Q: What does HSE06+D3 give for a zirconium-for-hafnium substitution in HfI4 (space group P2/c) (12.5% Zr doping)?
A: The lattice constant a is 7.404 Å, the lattice constant b is 8.645 Å, the lattice constant c is 7.103 Å, the mean distance from the doped site to its 6 nearest neighbours is 2.870 Å and the change in volume per atom is -0.485 %.

Task: estimate the optB88-vdW result for an arsenic-for-selenium substitution in TaPtSe2Te2 (space group P-3m1) (1 out of 8).
Answer: substitution energy 0.40 eV

Task: estimate the r²SCAN result for a gallium-for-platinum substitution (next to 4 Pd and 8 Pt) in MoPt6Pd (space group P4/mmm) (1 out of 24).
Answer: density of states within about 0.4 eV of the Fermi level 0.861 states/eV per atom

Task: estimate the r²SCAN result for a hafnium-for-palladium substitution in merenskyite (PdTe2) (1 out of 9).
Answer: density of states within about 0.4 eV of the Fermi level 0.434 states/eV per atom

Q: What does HSE06 give for PbS2 (space group Pa-3)?
A: The theoretical band gap is 1.49 eV.

Task: estimate the r²SCAN result for I substituting for Te (site 3 of 4) in InGa5Te4S2 (space group Cm) (25% I).
Answer: theoretical widest gap near the Fermi level 0.732 eV and theoretical gap between filled and empty levels 0.000 eV

Q: What does PBEsol give for a neutral calcium-on-magnesium antisite (site 4 of 5) in CaMg14Zr (space group P4/mmm) (32-atom simulation cell)?
A: The density of states within about 0.4 eV of the Fermi level is 0.604 states/eV per atom.

Task: estimate the HSE06 result for Rb2SnBr5Cl (space group I4mm).
Answer: theoretical band gap 2.70 eV

Q: What does SevenNet-l3i5 (machine-learned potential) give for Ca4PbGeO8 (space group Cmmm) (remark: doubtful: the cell and its end members may not have kept one structure)?
A: The energy of mixing from Ca2GeO4 and Ca2PbO4 in the I4/mmm structure is 12.39 meV/atom.

Q: What does r2SCAN+SOC give for a (11-20) slab of SrYZn2Ga2 (space group P-3m1) (thickness t = 8.9 Å)?
A: The work function is 3.57 eV.

Q: What does r2SCAN+D3(BJ)-ATM give for a (010) slab of Ta2NbAsP2 (space group Amm2) (thickness t = 10.0 Å) (remark: doubtful)?
A: The work function is 4.28 eV.

Task: estimate the LDA+U result for an atomically thin sheet of orthorhombic CuGeO3 (space group Pmma) (N = 2 layers) (remark: not the ground state).
Answer: electron affinity 6.27 eV

Q: What does PET-OMAD-S (machine-learned potential) give for a (110) slab of PdAuIn2 (space group P4/mmm) (thickness t = 9.4 Å)?
A: The surface energy is 0.59 J/m².

Task: estimate the r2SCAN+SOC result for W3GaAl3Ge2 (space group C2) (remark: doubtful: it includes the strain energy of another functional's geometry).
Answer: formation energy -0.05 eV per atom

Q: What does r²SCAN give for Zr substituting for W (site 1 of 3) in Nb2W5C2N5 (space group P-6m2) (6.67% Zr)?
A: The lattice constant a is 2.919 Å, the lattice constant c is 19.99 Å, the mean distance from the doped site to its 6 nearest neighbours is 2.237 Å and the change in volume per atom is 0.763 %.

Task: estimate the PET-OMAD-S (machine-learned potential) result for a neutral Zr vacancy in ZrNbZn6 (space group P4/mmm) (32-atom cell, from the pure elements).
Answer: formation energy 2.77 eV

Q: What does PBEsol give for the (110) surface of V4W3Cr (space group P4/mmm) (8.5 Å film)?
A: The surface energy is 3.13 J/m².

Task: estimate the HLE16 result for ordered Sc2Si0.5Ge1.5O7 (space group P1).
Answer: electron effective mass 4.32 electron masses

Q: What does rev-vdW-DF2 give for Sn2PtS6 (space group C2/m)?
A: The theoretical band gap is 1.39 eV.

Task: estimate the r²SCAN result for ordered PbS0.4Se0.2Te0.4 (space group C2/m) (remark: doubtful).
Answer: electron effective mass 0.16 electron masses

Task: estimate the PBEsol result for CoFeNiO4 (space group Imma) (remark: doubtful).
Answer: density of states within about 0.4 eV of the Fermi level 0.385 states/eV per atom, spin polarisation near the Fermi level -40.54 % and largest spin moment on one atom 3.256 μB

Q: What does HSE06 give for Ti5O (space group C2/c)?
A: The density of states within about 0.4 eV of the Fermi level is 0.481 states/eV per atom.

Q: What does r2SCANh give for a tin-for-germanium substitution (site 1 of 2) in hexagonal GeSe (1 out of 16)?
A: The theoretical widest gap near the Fermi level is 0.484 eV and the theoretical gap between filled and empty levels is 0.484 eV.
Experimentally, GeSe (P63mc) has an optical gap of 0.5 eV (nanostructure, doped, 295 K, synchrotron FTIR absorbance).

Q: What does PBEsol give for a neutral V vacancy in VFe2Pt9 (space group P4/mmm) (48-atom cell, from the pure elements)?
A: The formation energy is 2.07 eV.

Q: What does EV93 give for a slab model of the (110) surface of Sr2Cu (approximately 8 Å thick, with Mg on the outermost Cu sites)?
A: The work function is 2.68 eV.

Task: estimate the r²SCAN result for a (10-10) slab of Ti2NiAl3 (space group P63/mmc) (thickness t = 8.8 Å).
Answer: magnetic moment 0.42 μB per atom

Task: estimate the r²SCAN result for a neutral arsenic-on-gallium antisite (site 4 of 4) in InGa4NAs4 (space group Cm) (30-atom supercell, elemental reference states) (remark: doubtful).
Answer: formation energy 2.60 eV

Task: estimate the PET-MAD-S 1.6 (machine-learned potential) result for Zr4IrPt (space group P4/mcc).
Answer: shear modulus (Hill average) 31.58 GPa, Young's modulus (Hill average) 87.52 GPa, elastic constant C11 177.9 GPa, elastic constant C12 129.0 GPa, elastic constant C13 90.71 GPa and elastic constant C33 175.5 GPa

Task: estimate the N12-SX result for the (010) surface of CdZn3S3Se (space group Cm) (9.8 Å film).
Answer: electron affinity 3.21 eV

Task: estimate the PET-OMat-S (machine-learned potential) result for Hf2Ni2AlSb (space group I-42d).
Answer: bulk modulus 127 GPa

Q: What does HSE06+D3(BJ) give for an yttrium-for-hafnium substitution (next to 3 S and 3 Se) in ordered HfSSe0.25Te0.75 (space group P3m1) (1 out of 12) (remark: doubtful: it includes the strain energy of another functional's geometry)?
A: The substitution energy is -0.67 eV.

Task: estimate the PBEsol result for a (101) slab of K2SCl4Br2 (space group I4/m) (thickness t = 5.7 Å).
Answer: surface energy 0.07 J/m²